Simulation summary

Task: estimate the GGA-PBEsol result for hemusite (Cu6SnMoS8).
Answer: atomic volume 19.2 Å^3/atom

Q: What does HSE06 hybrid DFT give for monoclinic Mo4Rh8Co3Ru [Cm]?
A: The ΔH_f is -0.24 eV per atom.

Task: estimate the HSE06 hybrid DFT result for tetragonal CaMgSb [I4/mmm] (remark: doubtful: it includes the strain energy of another functional's geometry).
Answer: ΔH_f -0.82 eV per atom

Q: What does HISS give for MnWCo3 [Cc]?
A: The magnetic moment is 1.47 μB/atom.

Q: What does HSE06 hybrid DFT give for tetragonal lithium [I4/mmm]?
A: The mean density of states in a window of roughly ±0.4 eV centred on E_F is 0.403 states/eV per atom.

Task: estimate the EAM (force field) result for rhombohedral W4Mo3 [R-3m] (-1.2% biaxial strain in the (0001) plane).
Answer: energy difference ΔE with respect to the unstrained lattice 7.277 meV atom⁻¹ and average in-plane stress (tensile positive) -6.163 GPa

Q: What does r2SCAN meta-GGA give for Sc6IrCo5 [Cmmm] (+3% uniaxial strain along [001])?
A: The magnetic moment is 0.12 μB/atom.

Task: estimate the GGA-PBEsol result for rhombohedral Tl3SeO3F3 [R3m] (remark: doubtful).
Answer: directionally averaged hole effective mass (harmonic mean) 1.374 m₀

Task: estimate the rev-vdW-DF2 result for monoclinic LaInCl6 [C2/c] (remark: doubtful).
Answer: directionally averaged hole effective mass (harmonic mean) 2.247 m₀

Q: What does GGA-PBEsol give for Ag2Ge4O9 [Pca21] (remark: doubtful)?
A: The directionally averaged hole effective mass (harmonic mean) is 6.315 m₀.

Task: estimate the HSE06 hybrid DFT result for Pd2AuCuSn4 [P-3m1].
Answer: atomic volume 20.3 Å^3/atom

Experimentally, HfCoGa2 (I4mm) has a volume of 15.17 Å³/atom (diffraction).
Task: estimate the GGA-PBEsol result for orthorhombic HfCoGa2 [Cmcm].
Answer: atomic volume 14.7 Å^3/atom